At the vdW-DF3-opt1 level, HfTi₅N₆ [P3̄m1] shows a V/N of 9.7 A^3/atom.

At the HSE level, Zr₃CaSr₂N₆ [C2/m] shows a maximum zone-centre phonon frequency ω_max of the modelled cell of 615.7 cm-1 and a mixing energy relative to CaZrN₂ and SrZrN₂ in the R3̄m structure of 12.70 meV per atom.

According to GGA-PBEsol, Ga₂ScYN₄ [P4/mmm] has a C33 of 309.6 GPa, a C44 of 125.1 GPa, a ν (Hill average) of 0.233, a polycrystalline P-wave velocity of 7.607 km/s, a transverse acoustic velocity v_T in polycrystalline form of 4.486 km/s and a Debye temperature from elastic constants of 656.3 K.

At the DFT-LDA level, 2H-SnS2 [P-3m1] (-1.6% biaxial strain in the (10-10) plane) shows a strain-induced change in total energy of 3.584 meV per atom and a mean in-plane stress (negative in compression) of -1.568 GPa.

According to DFT-LDA, AgCo₂Sc [P4/mmm] has a formation enthalpy of -0.05 eV/atom.

At the AM05 level, AlB₃P₄ [Cm] (biaxial ε_∥ = +1.6%, (010) plane) shows a V/N of 14.1 A^3/atom.

According to LDA (VWN), CsCdP [P4/nmm] has a calculated energy band gap of 0.25 eV.

According to DFT-LDA, Al₃Ag₂Sc [P6/mmm] has a DOS near E_F (about ±0.2 eV) of 0.291 states/eV per atom.

At the r2SCAN0 level, CaBaTe₂ [P4/mmm] (lattice fixed to that of SrCaTe₂) shows a calculated energy band gap of 2.95 eV.

At the rev-vdW-DF2 level, CaSr₂BaSe₄ [P2/m] (remark: doubtful) shows an average electron effective mass of 0.37 m_0.

According to GGA-PBEsol, Au₆Fr₂SeS₃ [Cm] has a mass per unit volume of 8.422 g/cc, a nearest-neighbor distance averaged over all atoms of 2.553 Å, a lattice parameter a of 15.15 Å, a b-axis lattice constant of 6.186 Å, a unit-cell parameter c of 10.71 Å and a β angle of the conventional unit cell of 134.9 deg.

At the r²SCAN level, AlTi₂N MAX phase (+1% [11̄00] uniaxial strain) shows a unit-cell parameter c of 13.57 Å, a mass per unit volume of 4.319 g/cc, a nearest-neighbor distance averaged over all atoms of 2.263 Å, a shortest Ti–neighbor distance in the first coordination shell of 2.077 Å, a first-shell Ti bond distance (max.) of 2.088 Å and an average lateral strain of -0.201 %. As measured, unstrained AlTi2N (H phase, P63/mmc) has a density of 4.3 g/cm³ (from X-ray lattice parameters). As measured, unstrained AlTi2N (P63/mmc) has a = 2.989, c = 13.614 Å (powder).